DFT results

Calculations on tetragonal Cs2BrCl (space group P4/mmm) with DFT (PBE) yield a harmonic average of the effective mass of holes over crystal directions of 1.017 m_0. Calculations on chalcopyrite SnBeP2 with r²SCAN+D3(BJ) yield a volume per atom of 19.6 A^3/atom. With DFT (PBE), we obtain for a (0001) film of Ir2Ni (about 13 Å thick ({111} on the underlying cubic axes), with Pd for the outermost Ir) a density of states N(E) averaged over approximately E_F ± 0.2 eV of 1.479 states/eV per atom, a spin polarization P close to the Fermi level of -28.88 % and a maximum local spin moment of 0.452 μB. Calculations on the (010) face of orthorhombic Pb2SnSiCGe3 (space group Amm2) (12.4 Å film) with DFT (PBEsol) yield an E_vac − E_F of 4.41 eV. Calculations on trigonal niobium vanadium carbide NbVC (space group P3m1) with DFT (PBE) yield an elastic stiffness c13 of 114.9 GPa, an elastic stiffness c33 of 403.4 GPa and an elastic stiffness c44 of 36.76 GPa. Calculations on a neutral Cu vacancy (site 2 of 3) in PtCu3Al8 (space group C222) (36-atom cell) with RPBE yield a density of states N(E) averaged over approximately E_F ± 0.4 eV of 0.375 states/eV per atom. Calculations on trigonal TiSi5C6 (space group P3m1) with HSEsol yield a theoretical largest eigenvalue gap in the neighborhood of the Fermi level of 1.477 eV and a theoretical gap between the highest occupied and lowest unoccupied levels of 1.477 eV. With DFT (PBEsol), we obtain for minrecordite (ZnCaC2O6) an enthalpy of formation of -1.93 eV atom⁻¹. Calculations on the (001) surface of LiAlO2 (space group P41212) (6.3 Å film) with PBEsol+D3 yield an IP of 6.34 eV. Calculations on the (010) surface of Sr3Ca2O5 (space group C2/m) (3.5 Å film) with rigid-ion Morse (force field) yield a surface energy per unit area of 1.11 J/m². In experiments on Na3SbSe4 (I-43m), a = 7.48 Å (powder XRD). Calculations on cubic Na3SbSe4 (space group I-43m) with DFT (PBE) yield a density of 3.883 g/cm^3, a ⟨d_NN⟩ of 2.739 Å, a cell length a of 7.567 Å and an average distance from Se to the nearest atom of 2.518 Å. In experiments on Sb2Se3 (Pnma), the volume is 27.09 Å³/atom (diffraction). With SevenNet-0+D3(BJ) (machine-learned potential), we obtain for orthorhombic antimony(III) selenide (space group Pnma) a volume per atom of 26.1 A^3/atom.